Compound, Space group, Case, Method, Remark, Result, experiment
NaMnP, P4/nmm, -1.5% biaxial strain in the (100) plane, GGA-PBEsol, -, mean density of states in a window of roughly ±0.2 eV centred on EF 0.507 states/eV per atom; degree of spin polarisation around EF -35.35 %; largest local magnetic moment (spin contribution) 1.293 μB; total energy per atom referenced to zero strain 1.213 meV atom⁻¹; ⟨σ∥⟩ (tension positive) -0.953 GPa, "unstrained NaMnP (P4/nmm): ordered moment 3.63 μB (for Mn, at 15 K, by neutron diffraction)"
AlB5P6, P-62m, at 6 GPa, r²SCAN, -, computed Eg 0.0 eV, -
FeCo3, Pm-3m, -, GGA-PBEsol, -, bulk modulus B 223 GPa, -
TaNbO4, P21/c, -, LAK, -, mean density of states in a window of roughly ±0.4 eV centred on EF 0.392 states/eV per atom, -
Mg5HgO6, P2/m, -, GGA-PBE, -, mh* (harmonic average over directions) 1.120 mₑ, -
BaSrRu2O6, Fm-3m, -, GGA-PBE, -, mean density of states in a window of roughly ±0.2 eV centred on EF 0.537 states/eV per atom; degree of spin polarisation around EF 4.00 %; largest local magnetic moment (spin contribution) 1.076 μB, -
Pb3SnTe4, P4/mmm, "(001)-plane biaxial strain: +2.4%, cell clamped out of plane", GGA-PBE, -, electron band mass 0.14 mₑ, -
In2GaAlN4, Cm, -, GGA-PBE, -, electron band mass 0.11 mₑ, -
Pb4SnTe5, C2/m, "(100) biaxial strain, ε = +0.5%", GGA-PBEsol, -, lattice parameter a 14.98 angstrom; b lattice parameter 4.556 angstrom; c 11.16 angstrom; crystallographic density Dx 7.944 g cm⁻³; average nearest-neighbor distance 3.190 angstrom; minimum first-shell distance around Sn 3.162 angstrom, -
CoCu, Pmmn, -, RPBE, -, average volume per atom 12 Å³ per atom, -
PbSnO2S, P4/mmm, -, GGA-PBEsol, -, elastic tensor component C44 32.47 GPa; ν (Hill average) 0.262; longitudinal acoustic velocity (polycrystalline average) 4.876 km/s; transverse sound velocity vt of the polycrystalline aggregate 2.768 km/s; ΘD (elastic) 354.1 K, -
wurtzite AlSb, -, -, PET-OMat-S (machine-learned potential), -, Hill shear modulus 28.14 GPa; VRH-averaged elastic modulus E 70.38 GPa; elastic tensor component C11 87.93 GPa; elastic tensor component C12 31.87 GPa; elastic tensor component C13 21.60 GPa; elastic tensor component C33 97.11 GPa, "AlSb (F-43m): shear modulus 33 GPa (polycrystal, 298 K), Young's modulus 83 GPa (polycrystal, 298 K)"
Nb2CuAl, Pmmm, "+2% biaxial strain in the (001) plane, other dimensions held", WC, -, mean density of states in a window of roughly ±0.2 eV centred on EF 0.688 states/eV per atom; average Fermi velocity 3.680 10⁵ m/s; total energy per atom referenced to zero strain 13.53 meV atom⁻¹; ⟨σ∥⟩ (tension positive) 6.640 GPa, -
Au2AlPbO4, P-6m2, "(0001) biaxial strain, ε = +3%", GGA-PBE, -, lattice parameter a 3.279 angstrom; c 25.43 angstrom; crystallographic density Dx 9.705 g cm⁻³; average nearest-neighbor distance 2.091 angstrom; minimum first-shell distance around Al 2.076 angstrom; longest Al bond length in the first coordination shell 2.077 angstrom, -
MnPtPdNi, Pmmm, -, RPBE, -, total magnetic moment per atom 1.2 μ_B/atom, -
LaLu2TiO6, P3m1, -, MACE-MPA-0 (machine-learned potential), -, lowest optical-branch frequency at the BZ center (negative for an imaginary mode) -50.28 cm⁻¹, -
Hg5SeTe4, Cm, +0.5% biaxial strain in the (001) plane, GGA-PBEsol, -, total energy per atom referenced to zero strain 0.252 meV atom⁻¹; ⟨σ∥⟩ (tension positive) 0.245 GPa, -
InGa2P2Sb, P3m1, -, PET-MAD-S 1.6 (machine-learned potential), -, average volume per atom 25 Å³ per atom, -
CdHgTe2, P-4m2, -, PBE+D3(BJ), -, bulk modulus B 40 GPa, -
B1 BaTe, -, -, GGA-PBE, -, bulk modulus B 29 GPa, bulk modulus 30.5 GPa (rock-salt)
NaCo2TlO4, C2/m, -, r²SCAN, -, total magnetic moment per atom 0.8 μ_B/atom, -
AlB3N3Sb, Pmm2, -, MACE-MPA-0 (machine-learned potential), doubtful: it includes the strain energy of another functional's geometry, E_f -0.2 eV/atom, -
Y2ScInN4, Cm, -, HSE, -, computed Eg 2.0 eV, -
Sn3P4, P63/m, -, PET-MAD-S 1.6 (machine-learned potential), -, lowest optical-branch frequency at the BZ center (negative for an imaginary mode) -90.98 cm⁻¹, -
YH2, Fm-3m, with the lattice vectors of LaH2, r²SCAN, without LO-TO splitting, highest optical phonon frequency at Γ 860 cm⁻¹, -
Sr2BN2Br, R-3m, -3% biaxial strain in the (0001) plane, GGA-PBEsol, -, electron band mass 0.36 mₑ, -
LiBaGaF6, P-31m, -, GGA-PBE, -, crystallographic density Dx 3.853 g cm⁻³; average nearest-neighbor distance 2.051 angstrom; lattice parameter a 5.325 angstrom; c 11.51 angstrom, -
CuSb2GaS5, P3m1, -, rVV10, -, computed Eg 0.0 eV, -
Ag3Cu3Sn2, Pmm2, -, GGA-PBEsol, -, mean density of states in a window of roughly ±0.2 eV centred on EF 0.256 states/eV per atom, -
TiPt4Te6Se4, P3m1, -, r²SCAN+rVV10, doubtful: it includes the strain energy of another functional's geometry, E_f -0.5 eV/atom, -
GeSe, -, "two-dimensional structure, biaxial in-plane strain ε = +3%", PET-OMAD-S (machine-learned potential), -, lowest optical-branch frequency at the BZ center (negative for an imaginary mode) 74.19 cm⁻¹, -
CdZn5Te6, P3m1, -, GGA-PBE, -, computed minimum direct energy gap 1.195 eV, -